Calculated properties

- SrTe (space group P63/mmc), at 1.5 GPa: DFT (LDA) cell volume per atom 34 Å3/atom
- Rh2 Sc3 (space group P$\bar{3}$m1, trigonal): PET-OMat-S (machine-learned potential) (remark: without LO-TO splitting) top zone-centre optical mode 224 1/cm
- infinite-layer CaCuO$_2$, biaxial ε$_∥$ = +2%, (100) plane: DFT-HSE06 (remark: without LO-TO splitting) top zone-centre optical mode 636 1/cm [experiment: CaCuO2 (infinite-layer, P4/mmm): highest zone-centre phonon 573 cm⁻¹ (film, 300 K, infrared reflectivity)]
- SiC (space group P-6m2): rev-vdW-DF2 (remark: doubtful: two programs disagree under rev-vdW-DF2) c-axis κ$_{lat}$ at 300 K 4.815 W/m·K [experiment: SiC (4H, P63mc): thermal conductivity 345 W/(m K) (single crystal, along c, 300 K, semi-insulating)]
- Cu2 Ga3 Ni1 Zr3 (space group P$\bar{6}$2m, hexagonal): DFT-PBEsol bulk modulus B$_0$ 144 GPa
- 4Hb-TaS$_2$, biaxial ε$_∥$ = +0.5%, (0001) plane: HSEsol N(E) within ~0.4 eV of E$_F$ 0.438 states/eV per atom
- Rb3AlH6 (space group Fm-3m): PET-OMat-S (machine-learned potential) bulk modulus B$_0$ 21 GPa
- F1 K2 O2 Rh1 (space group P$\bar{3}$m1, trigonal): r2SCAN50 calculated smallest valence-to-conduction band gap at the same k-point 7.577 eV